Calculations on Al2Cu [Pmmm] with DFT (PBEsol) yield a mean atomic volume of 14.3 Å^3/atom. When Al2Cu (I4/mcm) is measured, the volume is 14.96 Å³/atom (diffraction).
With r2SCAN+D3(BJ), we obtain for SrThBr₆ [C2/m, No. 12] (on the lattice of CaThBr6) an average nearest-neighbor distance ⟨d_NN⟩ of 2.833 Å and a mean bond length between the Sr site and its 6 nearest neighbours of 2.984 Å.
Calculations on CsKSeF₆ [P312, No. 149] with DFT (PBEsol) yield a bulk modulus B of 16 GPa.
Calculations on CaYCu₄ [F4̄3m, No. 216] with MACE-MPA-0 (machine-learned potential) yield a formation enthalpy of -0.12 eV/atom.
Calculations on SnGeSi2O8 [Cmm2] with r2SCAN meta-GGA yield a formation enthalpy of -2.27 eV/atom.
Calculations on Rb₂ScInIBr₅ [P1, No. 1] with DFT (PBEsol) yield a longitudinal acoustic velocity (polycrystalline average) of 2.401 km/s, an isotropic aggregate V_S of 1.119 km/s and a Debye temperature (elastic) of 113.2 K.
Calculations on L12 PdCu3 [Pm-3m] (at 4.5 GPa) with r2SCAN meta-GGA (remark: without LO-TO splitting) yield a top zone-centre optical mode of 258 cm-1.
Calculations on WTiAl₁₀ [P312, No. 149] with PET-OMat-S (machine-learned potential) yield a formation enthalpy of -0.18 eV/atom.
Calculations on HfMoSe₂Te₂ [P6̄m2, No. 187] with HSE06 hybrid DFT yield a computed VBM–CBM gap of 0.00 eV.
With DD-r2SCANH, we obtain for ordered AlAs₀.₄P₀.₆ [R3m, No. 160] (+1.5% biaxial strain in the (0001) plane, other dimensions held) a computed E_g (direct) of 3.198 eV.
With HSE06 hybrid DFT, we obtain for Rb₃NaAuICl₂ [Pm, No. 6] (+1.5% shear strain between [100] and [010]) an average nearest-neighbor distance ⟨d_NN⟩ of 3.194 Å, a min. Rb–1NN distance of 3.235 Å and a d_max from Rb to its first coordination shell of 3.701 Å.
With r2SCAN0, we obtain for HfPbO4 [P-421m] (on the lattice of HfSnO4) a computed E_g (direct) of 4.268 eV.
With PET-OMat-S (machine-learned potential), we obtain for Au₂GeSSe₂ [Cmc2₁, No. 36] (remark: doubtful: it relaxed to a cell whose proportions differ from the given one's by over 8%; without LO-TO splitting) a top zone-centre optical mode of 360 cm-1.
With HSE06 hybrid DFT, we obtain for TiSiC₂ [P4̄m2, No. 115] (-1% uniaxial strain along [110]) a computed VBM–CBM gap of 1.62 eV.
With HSE06 hybrid DFT, we obtain for Ti₃Mo₂ [R3̄m, No. 166] (remark: without LO-TO splitting) a top zone-centre optical mode of 260 cm-1.
Calculations on ordered InP₀.₅As₀.₂₅Sb₀.₂₅ [P3m1, No. 156] (-3% biaxial strain in the (0001) plane) with PET-OMAD-S (machine-learned potential) yield a strain energy E_s of 17.22 meV/atom and a mean in-plane normal stress in the tension-positive convention of -3.401 GPa.